[LDA+SOC] bcc iron, -2.4% uniaxial strain along [111], other dimensions held: net magnetic moment = 2.00 μB/atom; vs expt.: unstrained Fe (Im-3m): saturation moment per atom = 2.22 μB (ground state)
[DFT-LDA] Bi₂InZn₂ (#139), on the lattice of Zn2InSb2: density of states within about 0.2 eV of the Fermi level = 0.367 states/eV per atom
[DFT (PBEsol)] Y₂O (#164): formation energy = -1.93 eV/atom
[LAK] IrBO₃ (#167): median energy of the optical transitions = 7.645 eV
[r2SCAN meta-GGA] AlTiPt6 (P4/mmm): density of states within about 0.2 eV of the Fermi level = 0.490 states/eV per atom
[optB86b-vdW] AlMn₃Ta₂ (#123), -3.6% biaxial strain in the (110) plane: calculated band gap = 0.00 eV
[r2SCAN meta-GGA] strontium peroxide (#62), +1% biaxial strain in the (010) plane (remark: doubtful: the k-points may have missed a band edge, or a crossing of bands): mean electron effective mass = 1.06 m_e
[r2SCAN meta-GGA] ZnCdGe2P3As (P1): density = 4.672 g/cm³, mean distance to the nearest neighbour = 2.376 Å, lattice constant a = 5.635 Å, lattice constant b = 5.663 Å, lattice constant c = 6.749 Å, mean distance from the Zn site to its 4 nearest neighbours = 2.412 Å
[r2SCAN meta-GGA] Al₃Cu₂Co (#164): density of states within about 0.2 eV of the Fermi level = 0.283 states/eV per atom
[DFT (PBEsol)] Ba5B3O9F (Cm): volume = 17.0 Å³/atom; vs expt.: Ba5B3O9F (Pnma): volume = 16.12 Å³/atom (293 K, diffraction)
[HSE06+D3(BJ)] C₁₆H₄F₆P₂O₂ (#2): mean electron effective mass = 3.45 m_e
[HISS] blue gold (In₂Au), +5.4% shear strain between [001] and [110] (remark: doubtful): energy relative to the unstrained cell = 5.144 meV/atom